Simulation summary

According to hybrid DFT (HSE06), the (110) surface of MgPb4S4Se (space group C2/m) (11.6 Å film) has a theoretical band gap of 1.95 eV.

According to DFT (r2SCAN), Sr-site Na in O6 Ru1 Sr2 Zn1 (space group C2/m, No. 12) (1-in-8 replacement) has a largest spin moment on one atom of 1.058 μB.

According to DFT (LDA), Al3 Ru2 (space group I4/mmm, No. 139) has a density of states within about 0.4 eV of the Fermi level of 0.344 states/eV per atom.

At the DFT (r2SCAN) level, a (001)-oriented surface of Ni3 Rh2 (space group Immm, No. 71) (12.8 Å slab) shows a density of states within about 0.2 eV of the Fermi level of 0.904 states/eV per atom, a spin polarisation near the Fermi level of -58.50 % and a largest spin moment on one atom of 1.144 μB.

At the hybrid DFT (HSE06) level, a (101)-oriented surface of Au4 Ti1 (space group I4/m, No. 87) (10.1 Å slab) shows a density of states within about 0.2 eV of the Fermi level of 0.413 states/eV per atom.

According to DFT (r2SCAN), a sheet of NbTe2 (space group P-6m2) (1 layer) has a work function of 5.15 eV.

At the DFT (r2SCAN) level, Hg2 Mg3 Se3 Te2 (space group Cm, No. 8) shows a density of 5.325 g/cm³, a mean distance to the nearest neighbour of 2.638 Å, a lattice constant a of 14.67 Å, a lattice constant b of 4.424 Å, a lattice constant c of 10.73 Å and a β of the conventional cell of 120.1 °.

At the PET-OMat-S (machine-learned potential) level, As1 Ba1 Tl1 (space group P3m1, No. 156) shows an elastic constant C44 of 18.65 GPa, a Poisson's ratio (Hill average) of 0.284, a longitudinal speed of sound in a polycrystal of 2.639 km/s, a transverse speed of sound in a polycrystal of 1.450 km/s and an elastic Debye temperature of 147.2 K.

According to optPBE-vdW, Co7Ga3 (space group C2/m) (remark: doubtful: it includes the strain energy of another functional's geometry) has a formation energy of -0.08 eV/atom.

At the DFT (r2SCAN) level, Ir1 Ni1 O4 (space group I4_1md, No. 109) (remark: doubtful) shows an elastic constant C44 of 91.27 GPa, a Poisson's ratio (Hill average) of 0.318, a longitudinal speed of sound in a polycrystal of 6.317 km/s, a transverse speed of sound in a polycrystal of 3.266 km/s and an elastic Debye temperature of 507.0 K.

According to PET-OMat-S (machine-learned potential), Y5ScCu4 (space group P4/mmm) has a bulk modulus of 59 GPa.

According to r2SCAN+rVV10, Al-site Ge in Al1 O4 W1 (space group C2/m, No. 12) (1-in-6 replacement) has a net spin moment of the cell of 1 μB and a largest spin moment on one atom of 0.209 μB.

At the hybrid DFT (HSE06) level, a (100)-oriented surface of Ag1 As1 Li2 S4 (space group I-42m, No. 121) (13.9 Å slab) shows a theoretical smallest direct gap of 2.167 eV.

At the PBEsol+DMFT level, Fe-site Sn in epsilon-iron monosilicide (space group P2_13, No. 198) (6.25% Sn-doped) shows a largest lasting moment of a d shell in the paramagnet of 0.357 μB and a largest instantaneous moment of a d shell of 1.638 μB.

At the GAM level, C1 Sc3 Si1 (space group Pm-3m, No. 221) shows a density of states within about 0.4 eV of the Fermi level of 0.420 states/eV per atom.

According to hybrid DFT (HSE06), a (11-20)-oriented surface of LiNbO3-type magnesium metastannate (10.5 Å slab) has a mean distance to the nearest neighbour of 1.999 Å, a distance between the film's outermost nuclei of 9.938 Å and a shortest distance between two atoms of 1.903 Å.

According to DFT (r2SCAN), the (11-20) surface of Pt3Ag (space group R-3m) (4.1 Å film) has a mean distance to the nearest neighbour of 2.651 Å, a distance between the film's outermost nuclei of 2.910 Å and a shortest distance between two atoms of 2.531 Å.

According to PBEsol+U, the (10-10) surface of Sn2NiF6 (space group P-3) (5.1 Å film) (remark: doubtful: it includes the strain energy of another functional's geometry) has a surface energy of 0.39 J/m2.

At the vdW-DF-cx level, W-site Ta (site 1 of 2) in tricalcium tungstate (space group R-3, No. 148) (1-in-4 replacement) (remark: doubtful: it includes the strain energy of another functional's geometry) shows a substitution energy of 0.07 eV.

At the DFT (r2SCAN) level, As3 Ga2 In2 Sb1 (space group Cmm2, No. 35) shows a lattice constant a of 8.496 Å, a lattice constant b of 8.452 Å, a lattice constant c of 6.045 Å, a density of 5.475 g/cm³, a mean distance to the nearest neighbour of 2.554 Å and a mean distance from In to its 4 nearest neighbours of 2.673 Å.

According to DFT (LDA), a (10-11)-oriented surface of Ca4 Pd1 Pt2 (space group R-3m, No. 166) (8.3 Å slab) has a work function of 2.71 eV.

According to DFT-PBEsol, a neutral Ag vacancy in Ag1 Al3 Ti2 (space group R-3m, No. 166) (calculated in a cell of 24 atoms) has a mean outward shift of the defect site's first shell of neighbours of -0.203 Å and a largest shift of a host atom of 0.248 Å.

At the r2SCAN+D4 level, an ultrathin sheet of Ga2 S1 Se1 (space group P2/m, No. 10) (2 ML) shows a hole mass (harmonic mean over directions) of 3.922 m_e.

According to DFT-PBEsol, the (10-10) surface of InAl2C (space group P63/mmc) (5.4 Å film) has a mean distance to the nearest neighbour of 2.177 Å, a distance between the film's outermost nuclei of 6.686 Å and a shortest distance between two atoms of 2.005 Å.

At the DFT (r2SCAN) level, a neutral Ga vacancy (12-fold site) in Co1 Er1 Ga5 (space group P4/mmm, No. 123) (calculated in a cell of 28 atoms) shows a density of states within about 0.4 eV of the Fermi level of 0.684 states/eV per atom, a spin polarisation near the Fermi level of -49.53 %, a net spin moment of the cell of 11.84 μB and a largest spin moment on one atom of 2.836 μB.

According to r2SCAN+SOC, a (110)-oriented surface of Bi1 In1 Mg1 Sn1 (space group P4mm, No. 99) (12.2 Å slab) (remark: doubtful: the cells may differ in a second way, such as a distortion that only some of them made, so their differences needn't come from the stated change) has a work function of 4.01 eV.

At the DFT (r2SCAN) level, Se substituting for P in V3P (space group Pm-3n) (1 in 8) shows a density of states within about 0.4 eV of the Fermi level of 0.614 states/eV per atom.

At the HISS level, a (10-10)-oriented surface of Pd2 Sn1 Y1 (space group P6_3/mmc, No. 194) (3.9 Å slab) shows a theoretical band gap of 0.00 eV. Measurements on bulk Pd2 Sn1 Y1 (Fm-3m) find a band gap of 0 eV (a metal, no gap).

According to PET-OMat-S (machine-learned potential), Zn-site Hg (site 2 of 3) in Cd2 Mg3 Se8 Zn3 (space group Pm, No. 6) (1-in-6 replacement) has a substitution energy of 0.96 eV.

According to hybrid DFT (HSE06), a slab model of the (001) surface of Ca2 O3 Sc1 (~10 Å slab cut parallel to {110} of the cubic parent structure, with Sr occupying the outermost Ca sites) has a density of states within about 0.2 eV of the Fermi level of 0.186 states/eV per atom.

At the SevenNet-l3i5 (machine-learned potential) level, a neutral S interstitial in Ag2 S3 Se1 Sn1 Sr1 (space group P1, No. 1) (pure-element reservoirs, 32-atom supercell) shows a formation energy of 0.87 eV.

At the DFT (r2SCAN) level, the (100) surface of CaMgGa2Al (space group I-4m2) (6.4 Å film) shows a surface energy of 1.10 J/m2.